AlB2-type MnB2 (space group P6/mmm), +0.75% uniaxial strain along [1-100] | hybrid DFT (HSE06) | calculated Eg 0.00 eV [observed: unstrained MnB2 (P6/mmm): band gap 0 eV (a metal, no gap)]
Ag3Ga intermetallic (space group Pm-3m) | PET-OMat-S (machine-learned potential) | minimum optical phonon frequency ω_min at the Γ point (imaginary modes negative) 80.71 cm⁻¹
La6Sb2AsTe3 (space group C2/m) | DFT (PBEsol) | formation enthalpy -1.50 eV per atom
ordered Ca0.8Sr0.2O (space group I4/m) | GW (G0W0 from r²SCAN) | calculated Eg 5.85 eV
WZ AlAs, +1.2% uniaxial strain along [0001] | EV93 | calculated Eg 2.03 eV [observed: unstrained AlAs (phase not stated): band gap 2.22 eV (77 K, indirect, excitonic gap, photoluminescence)]
gamma-H2CdO2 | DFT (PBEsol) (remark: without LO-TO splitting) | top zone-centre optical mode 3643 cm⁻¹ [observed: H2CdO2 (P-3m1): highest zone-centre phonon 3607 cm⁻¹ (powder, infrared absorption)]
HfZrCoNi intermetallic (space group Amm2), +2% biaxial strain in the (001) plane, other dimensions held | DFT (PBEsol) | minimum optical phonon frequency ω_min at the Γ point (imaginary modes negative) 108.6 cm⁻¹
NbCu2 intermetallic (space group I4/mmm) | hybrid DFT (HSE06) | elastic tensor component C33 194.6 GPa | elastic tensor component C44 91.58 GPa | Poisson's ratio νH in the Hill approximation 0.361 | longitudinal wave velocity of the polycrystalline aggregate 4.928 km s⁻¹ | vt (polycrystal) 2.297 km s⁻¹ | θD^el 320.0 K
BaSb2O6 (space group Pbam) | N12 (remark: without LO-TO splitting) | top zone-centre optical mode 758 cm⁻¹
RbHgBiBrCl5 (space group P1) | DFT (r2SCAN) | ε∞ (isotropic average) 3.081 | polarization-averaged long-wavelength refractive index 1.755
rock-salt NbC (space group Fm-3m), +1.8% shear strain between [110] and [001] | rSCAN | density of states within about 0.2 eV of the Fermi energy 0.351 states/eV per atom | ⟨vF⟩ 8.389 10⁵ m/s | energy relative to the unstrained structure 2.020 meV atom⁻¹ | σ_shear 3.245 GPa
YAg2Al (space group P63/mmc) | WC (remark: doubtful: it includes the strain energy of another functional's geometry) | formation enthalpy -0.38 eV per atom
ScPtNiSn intermetallic (space group F-43m) | PBEsol+DMFT | calculated Eg 0.00 eV
ordered Ta3Mo0.5W1.5 (space group Amm2) | rev-vdW-DF2 (remark: doubtful: it includes the strain energy of another functional's geometry) | formation enthalpy -0.11 eV per atom
Rh2Sb (space group Fm-3m) | RPA@r²SCAN | formation enthalpy -0.31 eV per atom
zinc gallium hafnium nitride ZnGa2HfN4 (space group I-42m) | DFT (r2SCAN) | static dielectric constant ε0 10.9